Simulation summary

Crystal, Space group, System, Functional, Remark, Result, experiment
rhombohedral SrPbF6, "R-3, #148", constrained to the SrSnF6 lattice, DFT-PBEsol, without LO-TO splitting, top zone-centre optical mode 540 cm^-1, -
monoclinic Rb2HOCl, "P21/m, #11", -, DFT-r2SCAN, -, mass per unit volume 3.068 g/cm^3; average nearest-neighbor distance ⟨dNN⟩ 2.114 angstrom; length of lattice vector a 6.633 angstrom; b-axis length 4.448 angstrom; unit cell dimension c 8.603 angstrom; β angle of the conventional unit cell 107.7 degrees, -
orthorhombic ZrSnO4, "Cmmm, #65", 1/1 SL, rigid-ion Morse (force field), -, atomic volume 12 Å³ per atom, -
tetragonal LaPdGe2Si, "I4mm, #107", biaxially strained by -1% in the (100) plane, DFT-HSE06, without LO-TO splitting, top zone-centre optical mode 345 cm^-1, -
trigonal AuGeAs, "P3m1, #156", -, DFT-r2SCAN, -, E_f 0.1 eV/atom, -
tetragonal SnGeSi4, "I-4m2, #119", -, DFT-PBEsol, doubtful: two programs disagree under PBEsol, lattice thermal conductivity in the c direction at 300 K 24.28 W/m·K, -
rhombohedral Sr2TeBr2, "R-3m, #166", uniaxial strain ∥ [0001]: +2.25%, HSE06+D3, -, length of lattice vector a 4.635 angstrom; unit cell dimension c 30.89 angstrom; mass per unit volume 4.011 g/cm^3; average nearest-neighbor distance ⟨dNN⟩ 3.121 angstrom; shortest bond length from Te to its first coordination sphere 3.328 angstrom; largest Te–ligand distance in the first coordination shell 3.328 angstrom, -
triclinic CsMgBeCl5, "P1, #1", -, r²SCAN0, -, theoretical energy gap 7.9 eV, -
ZnSeF, C2, +2.4% biaxial strain in the (001) plane, MACE-MPA-0+D3(BJ) (machine-learned potential), -, wavenumber of the lowest-lying optical phonon at the Brillouin zone centre (negative if imaginary) 75.08 cm^-1, -
tetragonal La2SbTe, "P4/mmm, #123", -, DFT-PBEsol, -, atomic volume 33 Å³ per atom, -
trigonal Hf2ZrSe4Te2, "P3m1, #156", at 3 GPa, r²SCAN+rVV10, without LO-TO splitting, top zone-centre optical mode 260 cm^-1, -
rhombohedral LaCoH6, "R-3m, #166", biaxially strained by -1.5% in the (0001) plane, HSE06+BSE, doubtful, binding energy of the first direct exciton 0.632 eV, -
tetragonal GaAl2P2Sb, "I-4m2, #119", biaxially strained by +1% in the (001) plane, DFT-PBEsol, -, wavenumber of the lowest-lying optical phonon at the Brillouin zone centre (negative if imaginary) 71.73 cm^-1; orientation-averaged phonon thermal conductivity at 300 K 23.07 W/m·K; lattice contribution to the thermal conductivity normal to the c axis at 300 K 27.01 W/m·K; average κL at 300 K (isotopically pure) 23.65 W/m·K, -
tetragonal SrMgGa2Al, "I-4m2, #119", -, PBEsol+D3(BJ), -, atomic volume 21 Å³ per atom, -
tetragonal Ba2Au, "I4/mmm, #139", -, MACE-MPA-0 (machine-learned potential), without LO-TO splitting, top zone-centre optical mode 88 cm^-1, -
orthorhombic La4Cu2LiZnSi4, "Imm2, #44", -, HSEsol, -, atomic volume 22 Å³ per atom, -
orthorhombic Al6NP5, "Pmm2, #25", -, PET-OMat-S (machine-learned potential), -, "Hill shear modulus 49.81 GPa; Hill-averaged Young's modulus 125.7 GPa; VRH Poisson's ratio 0.262; hardness (Vickers, empirical estimate) 7.522 GPa; isotropic aggregate VP 7.963 km s⁻¹; speed of sound (shear waves, polycrystal) 4.523 km s⁻¹", -
tetragonal Ni5Ag, "P4/mmm, #123", -, DFT-PBEsol, -, atomic volume 11 Å³ per atom, -
trigonal ordered WZrS3.5Se0.5, "P3m1, #156", -, DFT (LDA), doubtful: it includes the strain energy of another functional's geometry, E_f -1.1 eV/atom, -
BiInS3, R-3, -, DFT-r2SCAN, -, atomic volume 25 Å³ per atom, -
orthorhombic SrCa2Zn2, "Cmmm, #65", -, SOGGA, -, E_f -0.1 eV/atom, -
monoclinic Ga2AlN2Sb, "Cm, #8", -, DFT-PBEsol, -, theoretical energy gap 0.0 eV, -
tetragonal Y2PdAg, "P4/mmm, #123", biaxially strained by +2% in the (110) plane, DFT (LDA), -, atomic volume 22 Å³ per atom, -
hexagonal Lu4SnC2Sb, "P-6m2, #187", -, r²SCAN+SOC, -, density of states N(E) averaged over approximately EF ± 0.2 eV 0.279 states/eV per atom, -
monoclinic WO3, P21/c, -, HSE12s, -, theoretical energy gap 2.8 eV, band gap = 2.8 eV (monoclinic)
tetragonal NiCu8, "I4/mmm, #139", -, DFT-r2SCAN, -, atomic volume 11 Å³ per atom, -
WHf3S8, P-6m2, -, r²SCAN+rVV10, -, wavenumber of the lowest-lying optical phonon at the Brillouin zone centre (negative if imaginary) 13.33 cm^-1, -
tetragonal Hf3Te2, "I4/mmm, #139", uniaxial strain ∥ [100]: +3%, DFT-PBEsol, -, density of states N(E) averaged over approximately EF ± 0.2 eV 0.495 states/eV per atom, -
chalcopyrite CuGaS2, -, -, DFT-PBEsol, -, K0 87 GPa, bulk modulus = 96 GPa
cubic VW, "Fd-3m, #227", constrained to the TaW lattice, DFT-r2SCAN, without LO-TO splitting, top zone-centre optical mode 224 cm^-1, -
trigonal AlAsSiS, "P3m1, #156", -, rev-vdW-DF2, -, E_f -0.5 eV/atom, -
monoclinic Al2Te3, "Cc, #9", -, DFT (LDA), -, E_f -0.4 eV/atom, "Al2Te3 (phase not stated): formation enthalpy = -0.661 eV/atom (298 K, calorimetry)"